Computed values

WMoN2 (space group P-3m1)
functional: PET-OMAD-S (machine-learned potential)
lowest optical-branch frequency at the BZ center (negative for an imaginary mode): 153.8 cm⁻¹

orthorhombic ordered Sn0.5Ge0.5 (space group Pmma), uniaxial [100] strain of +1.6%
functional: PET-OMAD-S (machine-learned potential)
total energy per atom referenced to zero strain: 1.417 meV atom⁻¹
axial stress under uniaxial loading (tensile positive): 0.992 GPa

CsCl-type nickel monoaluminide
functional: SCAN
atomic volume: 11.6 A^3/atom
experimental value: volume = 11.96 Å³/atom (diffraction)

rhombohedral In6PAs4Sb (space group R3), uniaxial [1-100] strain of +0.5%
functional: GGA-PBE
calculated VBM–CBM gap: 0.00 eV